First-principles data

delta-AuSn in P63/mmc by TM => density of states within about 0.2 eV of the Fermi level 0.332 states/eV per atom, mean Fermi velocity 11.46 10⁵ m/s
trigonal ordered Ga$_{0.75}$Al$_{0.25}$P in P3m1 by DFT-PBEsol => lowest optical phonon at the zone centre (negative if imaginary) 62.93 cm⁻¹, mean lattice thermal conductivity at 300 K 57.90 W/(m K), lattice thermal conductivity across the c axis at 300 K 64.07 W/(m K), mean lattice thermal conductivity at 300 K with a single isotope of each element 60.15 W/(m K)
cubic AlCu$_{4}$Hf in F-43m by DFT (LDA) => computed band gap 0.00 eV
Li2H6SO3 in Amm2 by RPA@r²SCAN => energy of formation -1.12 eV/atom
tetragonal MnSr$_{2}$O$_{2}$Cl$_{2}$ in I4/mmm, -1.6% axial strain in the [001] direction by r²SCAN+rVV10 => volume 18.1 Å³/atom
cubic AlCu$_{2}$Ti in Fm-3m, biaxial ε$_{∥}$ = +0.8%, (001) plane by DFT-HSE06 => computed band gap 0.00 eV
rhombohedral CrMo$_{3}$ZrHf in R3m by MACE-MPA-0 (machine-learned potential) => volume 17.4 Å³/atom
orthorhombic FeMnB$_{2}$ in Imm2 by DFT-HSE06 (remark: doubtful: a missing or small moment may come from starting with too little spin, or none; without LO-TO splitting) => top optical phonon 877 cm-1
trigonal CaBa$_{2}$S$_{3}$ in P-3m1 by DD-RSH-CAM => computed smallest direct gap 4.010 eV
rhombohedral Zn$_{2}$CuLa in R3m by DFT-r2SCAN => energy of formation -0.27 eV/atom
monoclinic ordered Y$_{2}$S$_{2}$Te$_{0.5}$Se$_{0.5}$ in C2/m by PET-MAD-S 1.6 (machine-learned potential) (remark: without LO-TO splitting) => top optical phonon 320 cm-1
monoclinic ordered V$_{5}$In$_{0.5}$Ga$_{0.5}$ in C2/m, biaxial ε$_{∥}$ = +2%, (100) plane by DFT-HSE06 => computed band gap 0.00 eV
LiYS2 in I-42d by DFT (LDA) (remark: doubtful: it includes the strain energy of another functional's geometry) => energy of formation -1.72 eV/atom
rhombohedral ordered Mg$_{0.5}$Cd$_{0.5}$O in R3m, at a pressure of 2 GPa by DFT-PBEsol (remark: doubtful) => mean electronic relative permittivity 4.881, long-wavelength refractive index (mean over directions) 2.209
rhombohedral Zn$_{2}$Be$_{3}$S$_{5}$ in R3m by DFT-r2SCAN => lattice constant a 3.590 Å, lattice constant c 44.27 Å, density 3.206 g/cm³, mean distance to the nearest neighbour 2.157 Å
orthorhombic PdHfGe in Pnma by DFT-HSE06 => computed band gap 0.00 eV
cubic ZnRhIrSi in F-43m by PET-MAD-S 1.6 (machine-learned potential) => volume 12.9 Å³/atom
tetragonal PtTa in P4/mmm by DFT (LDA) => density of states within about 0.4 eV of the Fermi level 0.595 states/eV per atom
monoclinic ordered PbSe$_{0.8}$Te$_{0.2}$ in C2/m by HISS (remark: without LO-TO splitting) => top optical phonon 138 cm-1
hexagonal Zn$_{6}$Ta$_{2}$Sc in P6/mmm by DFT-r2SCAN => density of states within about 0.2 eV of the Fermi level 0.540 states/eV per atom
orthorhombic RhAgGeS$_{4}$ in Imma by TASK (remark: doubtful) => mean electron mass 0.50 m_e
rhombohedral ordered Cd$_{0.2}$Mg$_{0.4}$Zn$_{0.4}$Se in R3m by DFT-HSE06 => energy of formation -1.05 eV/atom
monoclinic MoW$_{4}$Nb in C2/m, at a pressure of 2 GPa by DFT-r2SCAN => volume 16.0 Å³/atom
orthorhombic V$_{2}$Sn$_{2}$CGe$_{3}$ in Pmm2, constrained to the Sn$_{2}$Si$_{2}$CGe$_{3}$ lattice by AM05 => density of states within about 0.2 eV of the Fermi level 0.788 states/eV per atom, spin polarisation near the Fermi level 20.96 %, largest spin moment on one atom 0.625 μB
tetragonal CuFeP in P4/nmm by DFT-r2SCAN => energy of formation -0.18 eV/atom
Y2Ge2O7 in C2/m, -1% biaxial strain in the (001) plane by evGW0@r²SCAN => computed smallest direct gap 6.875 eV
tetragonal CuSrH$_{4}$ in I4/mcm by DFT-PBEsol => lowest optical phonon at the zone centre (negative if imaginary) -298.1 cm⁻¹
tetragonal CoTa$_{2}$ in I4/mcm by DFT (LDA) => volume 14.7 Å³/atom; vs experimental value: volume = 15.49 Å³/atom (diffraction)
LiNbO3-type magnesium metasilicate, at a pressure of 1.5 GPa by revTPSS => volume 8.4 Å³/atom; vs experimental value: MgSiO3 (Pbca) at ambient pressure: volume = 10.41 Å³/atom (diffraction)
tetragonal Zn$_{2}$CdSSe$_{2}$ in I-4m2 by mBEEF => volume 23.9 Å³/atom
Ca2Rh3Mg in R-3m by DFT-HSE06 => lowest optical phonon at the zone centre (negative if imaginary) 64.91 cm⁻¹
L12 Cu$_{3}$Ag, constrained to the PdCu$_{3}$ lattice by DFT-r2SCAN (remark: without LO-TO splitting) => top optical phonon 249 cm-1